DFT results

* tetragonal ScNbO₄ (scandium niobium oxide) (P4̄m2): revPBE computed smallest direct gap 2.158 eV; vs experiment: ScNbO4 (monoclinic wolframite-type, P2/c): band gap = 4.8 eV (powder, UV-vis diffuse reflectance)
* YAl2 (Fd-3m): MACE-MPA-0 (machine-learned potential) volume 20.4 Å³ per atom
* MoSSe (P63mc): GFN1-xTB (tight binding) (remark: doubtful: it relaxed to a cell whose proportions differ from the given one's by over 8%) volume 18.9 Å³ per atom
* Ti2N2O (Cmc21): DFT-PBEsol lattice constant a 10.02 Å, lattice constant b 5.978 Å, lattice constant c 5.423 Å, density 2.858 g/cm³, mean distance to the nearest neighbour 1.842 Å
* trigonal ZrSiC₂ (P3m1), P3m1 ordering, 25% unlike pairs: MACE-MPA-0 (machine-learned potential) energy relative to the P63mc order -148.3 meV/atom
* beta-Si₃N₄, at 2.5 GPa: DFT (LDA) volume 10.1 Å³ per atom; vs experiment: Si3N4 (P63/m) at ambient pressure: volume = 10.39 Å³/atom (200 K, diffraction)
* CaH₂O₂, atomically thin sheet, +3% in-plane biaxial strain: DFT-PBE ionization energy 4.92 eV
* CdSn₃O₄ (cadmium tin oxide), atomically thin sheet: DFT-PBE (remark: doubtful) electron affinity 3.56 eV
* monoclinic Ni-Cu-Sn compound Ni₃Cu₃Sn₂ (Pm), -2% uniaxial deformation along [100]: DFT-PBEsol volume 13.0 Å³ per atom
* tetragonal Ti₂Mo₂CN (I4̄m2), at 6 GPa: DFT-PBE volume 12.4 Å³ per atom
* tetragonal Pt-Mn compound PtMn (P4/mmm), under a pressure of 10 GPa, starting symmetry P4/mmm: DFT-PBEsol (remark: doubtful) enthalpy relative to the CsCl type structure -16.51 meV/atom
* rhombohedral Li₂Zn₂GaSb (lithium zinc gallium antimonide) (R3m): MACE-MPA-0 (machine-learned potential) formation energy -0.24 eV per atom
* monoclinic ZrTi₅N₆ (zirconium titanium nitride) (C2/m), +1.5% uniaxial deformation along [100]: MS2 computed band gap 0.00 eV
* tetragonal LaYAl₂O₆ (lanthanum yttrium aluminum oxide) (I4̄2m), at 1.5 GPa: DFT-PBEsol computed band gap 3.49 eV
* GaSb-I, +2% uniaxial deformation along [111]: DFT-PBE energy relative to the unstrained cell 2.904 meV/atom, uniaxial stress, positive in tension 1.680 GPa
* tetragonal Ba₂HfPbO₆ (barium hafnium lead oxide) (P4/mmm), -2.4% uniaxial deformation along [001]: DFT (r2SCAN) lattice constant a 4.255 Å, lattice constant c 8.242 Å, density 8.416 g/cm³, mean distance to the nearest neighbour 2.258 Å, shortest distance from O to its first shell of neighbours 2.016 Å, mean transverse strain 0.550 %
* zinc-blende GaN (F-43m): HSE03 computed band gap 2.82 eV; vs experiment: band gap = 3.23 eV (zincblende, 298 K)
* orthorhombic FeB₄ (iron boride) (Pnnm), at 5 GPa: PET-OMAD-S (machine-learned potential) volume 6.9 Å³ per atom; vs experiment: FeB4 (Pnnm) at ambient pressure: volume = 7.28 Å³/atom (diffraction)
* trigonal HfTe₂ (hafnium telluride) (P3̄m1): r²SCAN+rVV10 (remark: without LO-TO splitting) highest zone-center phonon 181 cm⁻¹
* rhombohedral Zr₄VC₅ (zirconium vanadium carbide) (R3̄m), ε_biax = +1.5% in the (0001) plane: DFT-PBEsol lattice constant a 3.286 Å, lattice constant c 39.01 Å, density 6.499 g/cm³, mean distance to the nearest neighbour 2.287 Å, shortest distance from V to its first shell of neighbours 2.196 Å, longest distance from V to its first shell of neighbours 2.196 Å
* monoclinic Na₄CoO₃ (sodium cobalt oxide) (Cc): PBE+U magnetic moment 0.00 μB per atom
* beta-NaFeO2-type ZnGeN₂, ε_biax = -3% in the (001) plane: DFT-PBEsol volume 10.8 Å³ per atom; vs experiment: unstrained ZnGeN2 (Pna21): volume = 11.40 Å³/atom (diffraction)
* ZrW4N5 (I4/m), on the lattice of ZrTi4N5: DFT (r2SCAN) (remark: doubtful) density of states within about 0.2 eV of the Fermi level 0.325 states/eV per atom
* trigonal MgZn₄O₅ (magnesium zinc oxide) (P3m1): rigid-ion Morse (force field) volume 11.7 Å³ per atom
* monoclinic Cd₈Se₃Te₅ (Pm): HSE03 computed smallest direct gap 0.952 eV
* pyrite-type SiAs2 (Pa-3): PET-OMAD-S (machine-learned potential) volume 18.3 Å³ per atom; vs experiment: volume = 18.21 Å³/atom (diffraction)
* bcc Rb: DFT-PBEsol elastic constant C44 2.04 GPa, Poisson's ratio (Hill average) 0.357; vs experiment: C44 = 1.7 GPa (bcc, 298 K), Poisson's ratio = 0.3 (bcc, 298 K)
* tetragonal LaNbO₄ (lanthanum niobium oxide) (P4̄m2): HSE03 computed band gap 2.47 eV; vs experiment: LaNbO4 (C2/c): optical gap = 4.35 eV (from a fit that allows for excitons, at an unstated temperature, by diffuse reflectance, on a powder)
* InS, sheet: DFT (r2SCAN) electron affinity 3.62 eV
* Sr2ZrSnO6 (I4/m): DFT-PBEsol density 5.934 g/cm³, mean distance to the nearest neighbour 2.167 Å, lattice constant a 5.713 Å, lattice constant c 8.251 Å, shortest distance from Sn to another atom 2.057 Å
* cubic KLaZrRuO₆ (F4̄3m): vdW-DF-cx density of states within about 0.2 eV of the Fermi level 0.315 states/eV per atom, spin polarisation near the Fermi level -49.53 %, largest spin moment on one atom 1.212 μB
* trigonal SnSi₂Ge₃ (P3m1), biaxially strained by +3% in the (0001) plane, cell otherwise fixed: DFT-PBE density of states within about 0.2 eV of the Fermi level 0.048 states/eV per atom